Task: estimate the GLLB-SC result for SnPtS₄ in P2/m.
Answer: calculated E_gap 1.12 eV

Task: estimate the HSE06@PBE result for Cd(Mg) in a sheet of MgH₂O₂ (1/7 substitution).
Answer: calculated widest gap in the density of states around E_F 4.560 eV and calculated highest occupied to lowest unoccupied eigenvalue gap 4.560 eV

Q: What does PBE+D3 give for a sheet of Pb₃SnI₈?
A: The ionization potential (IP) is 5.91 eV.

Q: What does PBE+D3(BJ) give for Ti₂Sn₂S₇Se in P3m1?
A: The a-axis length is 3.541 Å and the unit-cell edge length c is 23.17 Å.

Task: estimate the DFT-PBEsol result for the NbWSi₄(100) surface in C2/m (4.0 Å thin film).
Answer: surface energy 2.37 J/m2

Task: estimate the DFT (LDA) result for the B1 rubidium bromide(110) surface (7.4 Å thin film).
Answer: ionization potential (IP) 5.49 eV

Task: estimate the optB88-vdW result for a sheet of HfPtSe₂Te₂ in Pm (layer number N = 1).
Answer: work function 4.39 eV

Task: estimate the PBE+SOC result for a sheet of PtTe in R-3m (1 layer).
Answer: DOS near E_F (about ±0.2 eV) 0.596 states/eV per atom

Task: estimate the PBE0@PBE result for InGa₄AlP₆ in P3m1.
Answer: calculated widest gap in the density of states around E_F 2.373 eV and calculated highest occupied to lowest unoccupied eigenvalue gap 2.373 eV

Task: estimate the DFT (r2SCAN) result for Sn substituting for Ge (site 4 of 5) in Ge5Si9 in R3m (1 in 15).
Answer: ΔE_sub 0.57 eV

Q: What does DFT-PBEsol give for Mn(Si) in Ge₅Si in P6₃mc (1/6 substitution) (remark: doubtful: the moment doesn't fit the electron count, so bands are partly filled on this k-mesh)?
A: The net magnetic moment of the simulation cell (spin only) is 3.251 μB and the largest local magnetic moment (spin contribution) is 3.338 μB.

Q: What does DFT-PBE give for the (11-20) surface of RbKGeF6 in P3m1 (5.9 Å film)?
A: The surface energy is 0.28 J/m2.

Task: estimate the DFT-PBEsol result for Si₂GeSn in P3m1.
Answer: DOS near E_F (about ±0.2 eV) 0.121 states/eV per atom

Q: What does r²SCAN+rVV10 give for the (11-20) surface of Pb2SnSe3 in P-3m1 (8.5 Å film)?
A: The surface energy is 0.40 J/m2.

Task: estimate the PBEsol+D3(BJ) result for the CdHgSeTe(112̄0) surface in P3m1 (6.8 Å thin film).
Answer: conduction band minimum below the vacuum level 3.86 eV

Task: estimate the PBE+D3(BJ) result for a sheet of 3R-molybdenum(IV) sulfide in R3m (layer number N = 1).
Answer: ionization potential (IP) 5.89 eV
In the lab, MoS2 (2H monolayer, P63/mmc) shows an ionisation energy of 6.02 eV (monolayer, UPS).

Q: What does r²SCAN+D3(BJ)-ATM give for W2MoN3 in Cm (remark: doubtful: it includes the strain energy of another functional's geometry)?
A: The formation enthalpy is -0.29 eV atom⁻¹.

Task: estimate the DFT-PBEsol result for v(V)× in VAl in P6̄m2 (cell size N_atoms = 36).
Answer: DOS near E_F (about ±0.4 eV) 0.804 states/eV per atom

Task: estimate the DFT-PBEsol result for Sc₂GaAl₃N₆ in C2/m.
Answer: reciprocal of the direction-averaged inverse hole effective mass 0.516 m0, isotropic shear modulus μ (Hill approximation) 163.0 GPa, Hill Young's modulus E_H 397.0 GPa, highest Γ-point phonon frequency of the simulation cell 695.9 cm⁻¹ and formation energy referenced to the R3̄m phases of ScAlN₂ and GaAlN₂ 5.501 meV/atom

Q: What does PET-OMat-S+D3(BJ) (machine-learned potential) give for the CdZn₃S₄(112̄0) surface in P3m1 (5.9 Å thin film)?
A: The surface energy is 0.61 J/m2.

Task: estimate the PET-OMat-S (machine-learned potential) result for a neutral Ga vacancy (site 3 of 4) in InGa4AlN6 in Cm (36-atom cell, from the pure elements).
Answer: E_form 7.06 eV

Task: estimate the DFT-PBEsol result for Ti₈Si₇Ge in C2/m.
Answer: a-axis length 8.315 Å, b 7.261 Å and unit-cell edge length c 7.576 Å

Task: estimate the DFT-PBE result for the wurtzite boron monophosphide(101̄0) surface in P6₃mc (8.3 Å thin film).
Answer: ⟨d_NN⟩ 1.909 Å, film thickness measured between the outermost atomic centers 6.503 Å and minimum distance between any two atoms 1.835 Å

Task: estimate the DFT-PBEsol result for the PbSnSeTe(112̄0) surface in R3m (4.4 Å thin film).
Answer: ⟨d_NN⟩ 2.809 Å, film thickness measured between the outermost atomic centers 2.209 Å and minimum distance between any two atoms 2.728 Å